Simulation summary

Within PET-OMAD-S (machine-learned potential), K₂PdC₂ (space group P-3m1) (+1% [0001] uniaxial strain) is found to have an average lattice thermal conductivity at room temperature of 5.710 W/m-K, a lattice thermal conductivity perpendicular to the c axis at room temperature of 1.835 W/m-K, a κL,c(300 K) of 13.46 W/m-K and a direction-averaged lattice contribution to the thermal conductivity at room temperature with every element isotopically pure of 5.898 W/m-K.
AlBAs₂ (space group P-4m2) was studied in PET-OMat-S+D3(BJ) (machine-learned potential), where its average lattice thermal conductivity at room temperature equals 78.12 W/m-K, its lattice thermal conductivity perpendicular to the c axis at room temperature equals 81.81 W/m-K, its κL,c(300 K) equals 70.75 W/m-K and its direction-averaged lattice contribution to the thermal conductivity at room temperature with every element isotopically pure equals 79.09 W/m-K.
Within PET-OMat-S (machine-learned potential), CaCN2 (space group R-3m) is found to have an average lattice thermal conductivity at room temperature of 12.31 W/m-K, a lattice thermal conductivity perpendicular to the c axis at room temperature of 12.41 W/m-K, a κL,c(300 K) of 12.11 W/m-K and a direction-averaged lattice contribution to the thermal conductivity at room temperature with every element isotopically pure of 12.48 W/m-K.
Within PET-MAD-S 1.6 (machine-learned potential), calcite-type ScBO₃ (under 1.5 GPa) is found to have an average lattice thermal conductivity at room temperature of 16.62 W/m-K, a lattice thermal conductivity perpendicular to the c axis at room temperature of 16.35 W/m-K, a κL,c(300 K) of 17.17 W/m-K and a direction-averaged lattice contribution to the thermal conductivity at room temperature with every element isotopically pure of 16.78 W/m-K. As measured, ScBO3 (R-3c) at ambient pressure has a thermal conductivity of 23 W/(m K) (along c, 300 K, absolute steady-state longitudinal heat flow).